| crystal | symmetry | system | theory | remark | result | experiment |
|---|---|---|---|---|---|---|
| Ca1 Pt1 Si1 | P2_13 | (001) surface plane, 6.3 Å thick film | HSEsol | - | work function 3.87 eV | - |
| Ge1 Pt4 Si1 | P4/mmm | Sn on the Ge site (SnGe), 1/4 substitution | HSE06 | - | density of states within about 0.4 eV of the Fermi level 0.224 states/eV per atom | - |
| Cs2 Sn1 Te4 Zn2 | P-1 | neutral missing Cs atom (VCs), supercell of 27 atoms | HSE06 | - | theoretical widest gap near the Fermi level 0.894 eV; theoretical gap between filled and empty levels 0.000 eV | - |
| Al1 Ge1 Y1 | I4/mmm | - | HSE06 | - | density of states within about 0.4 eV of the Fermi level 0.355 states/eV per atom | - |
| Ir1 Pt3 Sb8 | R-3 | neutral missing Pt atom (VPt), supercell size: 24 atoms, reference: pure elements | rMS-RPBEl | doubtful: it includes the strain energy of another functional's geometry | formation energy 3.38 eV | - |
| Si3 Ta5 | Fmmm | Sb on the Ta site (SbTa) (4-fold site), 1/20 substitution | rev-vdW-DF2 | doubtful: it includes the strain energy of another functional's geometry | substitution energy 5.40 eV | - |
| Ag1 Al1 S2 | P3m1 | Ge on the Al site (GeAl), x_Ge = 11.1% | r²SCAN | - | lattice constant a 3.534 Å; lattice constant c 6.844 Å; mean distance from the doped site to its 6 nearest neighbours 2.515 Å; change in volume per atom 0.875 % | - |
| In1 La2 N1 Sr1 | P4/mmm | - | HSE06 | - | density of states within about 0.4 eV of the Fermi level 0.383 states/eV per atom | - |
| Cu1 In5 S4 Se4 | P-42m | P on the Se site (PSe), 1/8 substitution | PBEsol | - | substitution energy 1.45 eV | - |
| Ag1 Co5 Ti4 | P4/mmm | - | r²SCAN | - | formation energy -0.16 eV per atom | - |
| Al5 As6 In1 | P31m | - | GFN1-xTB (tight binding) | - | bulk modulus 66 GPa | - |
| zinc-blende AlAs | - | neutral missing Al atom (VAl), As-rich case, periodic cell with 54 atoms | rVV10 | doubtful: it includes the strain energy of another functional's geometry | formation energy 2.57 eV | - |
| N2 O1 Ta1 Y1 | Pnma | (001) surface plane, 11.0 Å thick film | HSE06 | - | theoretical smallest direct gap 3.016 eV | bulk N2 O1 Ta1 Y1 (alloy, Pnma): band gap 2.1 eV (diffuse reflectance) |
| Bi1 La2 Rh2 | P4/mbm | (100) surface plane, 11.5 Å thick film | PET-OMAD-S (machine-learned potential) | - | surface energy 0.97 J/m² | - |
| Ag4 Pd1 Sr1 | F-43m | Y on the Sr site (YSr), 1/4 substitution | optB88-vdW | - | substitution energy -0.32 eV | - |
| Al6 Ta1 | I4/mmm | - | r²SCAN | - | density of states within about 0.2 eV of the Fermi level 0.333 states/eV per atom | - |